compound  symmetry  theory  result  measured
NiTe₂ (nickel ditelluride)  Pa3̄, cubic  hybrid DFT (HSE06)  highest Ni on-site moment magnitude within atom-centered spheres 1.25 Bohr magnetons  -
KMoO₈P₂  P2₁/c, monoclinic  hybrid DFT (HSE06)  highest Mo on-site moment magnitude within atom-centered spheres 0.42 Bohr magnetons  -
WSi₂O₆  C2/c, monoclinic  hybrid DFT (HSE06)  highest W on-site moment magnitude within atom-centered spheres 0.90 Bohr magnetons  -
CrMn₂SrF₈  Cmmm, orthorhombic  hybrid DFT (HSE06)  highest Mn on-site moment magnitude within atom-centered spheres 4.27 Bohr magnetons; highest Cr on-site moment magnitude within atom-centered spheres 3.18 Bohr magnetons  -
WCs₃F₈  I4̄2m, tetragonal  hybrid DFT (HSE06)  highest W on-site moment magnitude within atom-centered spheres 0.51 Bohr magnetons  -
Sr₂MnB₂O₆  C2/m, monoclinic  hybrid DFT (HSE06)  highest Mn on-site moment magnitude within atom-centered spheres 4.26 Bohr magnetons  -
kagome-staircase manganese orthovanadate  -  hybrid DFT (HSE06)  highest Mn on-site moment magnitude within atom-centered spheres 4.18 Bohr magnetons  ordered moment 3.9 μB (for Mn, 3.04 K, neutron powder diffraction)
Li8InO6  R-3  hybrid DFT (HSE06)  highest O on-site moment magnitude within atom-centered spheres 0.15 Bohr magnetons  -